Calculated properties

BaIr2Cu (R3m), -2.4% biaxial strain parallel to (0001); r²SCAN; volume: 22 Å³/atom
Mo2Ge (P-3m1); vdW-DF2; energy of formation: 0.3 eV/atom
BaAl2Se4 (I4/m); r²SCAN; energy of formation: -1.5 eV/atom
HfTi2Te6 (P-31m); r2SCAN+rVV10; energy of formation: -0.9 eV/atom
CsNa2InCl6 (R3); HISS (remark: doubtful); hole mass (harmonic mean over directions): 2.707 m_e
Ta2Fe2Ir3Rh (Fmmm); HSE; energy of formation: -0.6 eV/atom
In2Ga3AsP4 (Imm2); DFT-LDA (remark: doubtful: it includes the strain energy of another functional's geometry); energy of formation: -0.3 eV/atom
SrCdIn (C2/m); SG4 (remark: doubtful: it includes the strain energy of another functional's geometry); energy of formation: -0.4 eV/atom
Ba2CN2BrI (Cm), at 6 GPa; HSE; theoretical smallest direct gap: 5.010 eV
YNiSiN (P4/nmm); BEEF-vdW; density of states within about 0.2 eV of the Fermi level: 0.391 states/eV per atom
cotunnite-type SnCl2 (Pnma); HSE; theoretical band gap: 4.0 eV; vs experimental value: band gap 3.9 eV
SrCuSeF (P4/nmm), uniaxial [110] strain of +2%, laterally clamped; HISS; lowest optical phonon at the zone centre (negative if imaginary): 60.10 cm⁻¹
FeMnO3 (R-3); DFT-LDA; density of states within about 0.2 eV of the Fermi level: 0.403 states/eV per atom; spin polarisation near the Fermi level: -99.19 %; largest spin moment on one atom: 3.353 μB
AgCaAsO4 (I-4); MACE-MPA-0 (machine-learned potential); lowest optical phonon at the zone centre (negative if imaginary): 43.71 cm⁻¹
Sr2Pt3Sn (R-3m); vdW-DF2; volume: 24 Å³/atom
Ta2AgPd3 (Pm); GGA-PBEsol (remark: doubtful: the cell and its end members may not have kept one structure); energy of mixing from TaPd2 and TaAg2 in the Cmcm structure: -15.39 meV/atom
SrZnO2 (R-3m), -1.2% biaxial strain parallel to (0001); GGA-PBEsol; theoretical smallest direct gap: 3.032 eV; vs experimental value: SrZnO2 (Pnma): band gap 3.95 eV (nanostructure, optical absorption edge)
BeZn3S2Se2 (Pm); HISS; volume: 20 Å³/atom
TaFeIr2 (I-4m2); vdW-DF-cx+SOC (remark: not the ground state); density of states within about 0.2 eV of the Fermi level: 1.134 states/eV per atom; largest spin moment on one atom: 2.015 μB; largest orbital moment on one atom, in size: 0.128 μB
Ta4TiVN6 (P-6); MACE-MPA-0 (machine-learned potential); elastic constant C44: 97.39 GPa; Poisson's ratio (Hill average): 0.351; longitudinal speed of sound in a polycrystal: 5.863 km/s; transverse speed of sound in a polycrystal: 2.811 km/s; elastic Debye temperature: 427.5 K
Co2AgSn4 (R-3m); r²SCAN; lattice constant a: 4.170 Å; lattice constant c: 27.25 Å; density: 8.507 g/cm³; mean distance to the nearest neighbour: 2.618 Å
BaZnBiF (P4/nmm); PBEsol+D3 (remark: without LO-TO splitting); top optical phonon: 244 cm-1
MgV2Rh3 (P4/mmm); WC; theoretical band gap: 0.0 eV
Ag2GeSeTe (P2_1/m); SevenNet-0 (machine-learned potential); energy of formation: -0.1 eV/atom